Calculated properties

ordered SrZr0.5Ti0.5O3 (Amm2); MACE-MPA-0 (machine-learned potential); min. optical phonon freq. at Γ (imag. as negative): 62.37 cm^-1
ordered W0.5Mo0.5S2 (P-6m2), biaxial ε_∥ = +1.5%, (0001) plane; PBE0@PBE; calculated direct gap E_g,dir: 2.579 eV; vs experiment: unstrained W0.5Mo0.5S2 (alloy, 2H, P63/mmc): smallest direct gap = 1.94 eV (80 K, reflectance spectroscopy)
BiCuS2 (P3m1), pressurized to 4 GPa; PBE; DOS near E_F (about ±0.2 eV): 0.574 states/eV per atom; mean Fermi speed: 4.173 10⁵ m/s
NiSc3C4 (Immm); PW91; DOS near E_F (about ±0.2 eV): 0.269 states/eV per atom
ordered AgLiTa1.5Nb0.5O6 (R3); rSCAN; calculated energy band gap: 2.34 eV
ordered Cd0.75Zn0.25Se (Pm); r²SCAN (remark: without LO-TO splitting); highest optical phonon frequency at Γ: 205 cm^-1
cubic PbCsCl3, biaxial ε_∥ = -1.6%, (001) plane; HSE06@PBE; calculated energy band gap: 2.55 eV
Cu5Ag3O4 (Cm), under biaxial strain of +3% in the (001) plane, other dimensions fixed; PBEsol (remark: doubtful); total energy per atom referenced to zero strain: 14.60 meV per atom
AlSbO4 (P3221); PBE; cell volume per atom: 16.4 Å³ per atom
BaCaVO4 (I4mm), on the lattice of SrCaVO4; PBE; DOS near E_F (about ±0.2 eV): 0.312 states/eV per atom; spin polarization around the Fermi energy: 81.48 %; largest atomic spin magnetic moment: 0.722 μB
rock salt PbTe (Fm-3m); PBE+SOC; cell volume per atom: 35.4 Å³ per atom; vs experiment: volume = 33.36 Å³/atom (120 K, diffraction)
Ta2O5 (Cmmm), biaxial ε_∥ = -0.5%, (100) plane; PET-MAD-S 1.6+D3(BJ) (machine-learned potential); total energy per atom referenced to zero strain: 1.043 meV per atom; average in-plane stress (tensile positive): -2.467 GPa
fcc Ni; PBE; Debye temperature derived from elastic moduli: 489.5 K; vs experiment: Debye temperature = 375 K (coarse-grained)
B82 InNi2; PBE; mass density: 9.077 g/cm³; average nearest-neighbor distance: 2.539 Å; lattice parameter a: 4.320 Å; unit-cell edge length c: 5.257 Å; average distance from the Ni site to the atoms in its nearest-neighbour shell: 2.750 Å; vs experiment: a = 4.19, c = 5.15 Å (β, B8)
Sc2BiSbSe4Te2, sheet, -2% biaxial strain in its plane; r²SCAN; CBM effective mass: 0.90 m_0
InAu2Lu (Fm-3m); PBE; heat of formation: -0.71 eV per atom